[r2SCAN] Zn₂SrGe₂ (#139), at 1.5 GPa: average volume per atom = 20 Å^3/atom
[PBE] Ca2ZrTiO6 (P4/mmm): average volume per atom = 13 Å^3/atom
[PBEsol] Pt₃TiSi₃Ge (#6): average volume per atom = 15 Å^3/atom
[PBE] Bi (#129): average volume per atom = 35 Å^3/atom; vs experimental value: Bi (R-3m): volume = 34.99 Å³/atom (4 K, diffraction)
[PBEsol] cubic perovskite CdCsF₃ (#221): average volume per atom = 18 Å^3/atom
[BLYP] RuZrC (#189): average volume per atom = 13 Å^3/atom
[LDA] CoCuYP₂ (#119), -3% uniaxial strain along [001]: average volume per atom = 13 Å^3/atom
[PBEsol] NbTaN₂ (#44): average volume per atom = 11 Å^3/atom
[SevenNet-l3i5 (machine-learned potential)] Hg₅Se₂Te₃ (#160), +3% biaxial strain in the (001) plane: average volume per atom = 36 Å^3/atom
[PBEsol] TiHfPbMgO₆ (#38), at 6 GPa: average volume per atom = 13 Å^3/atom
[PBEsol] chalcopyrite BeSiAs₂: average volume per atom = 19 Å^3/atom
[PET-OMAD-S (machine-learned potential)] NiCoGeSi (#4), +3.6% uniaxial strain along [010]: average volume per atom = 12 Å^3/atom